DFT results

cubic perovskite yttrium orthoaluminate (Pm-3m, No. 221) by GGA-PBE -> lowest zone-center optical phonon frequency (negative if imaginary) -93.39 cm-1, average high-frequency dielectric constant 4.658; vs measured: YAlO3 (orthorhombic distorted perovskite (Pbnm), Pnma): electronic permittivity = 3.677 (single crystal, along a, 300 K, spectroscopic ellipsometry)
ScPd$_4$AuZn$_2$ (R-3m, No. 166) by r²SCAN -> DOS within ~0.2 eV of E$_F$ 0.436 states/eV per atom
CdTiO$_2$Cl$_2$ (Pmm2, No. 25) by vdW-DF-cx -> calculated lowest direct bandgap 2.117 eV
AuInCr$_4$Se$_8$ (F-43m, No. 216) by LDA (remark: doubtful: it includes the strain energy of another functional's geometry) -> formation enthalpy -0.3 eV per atom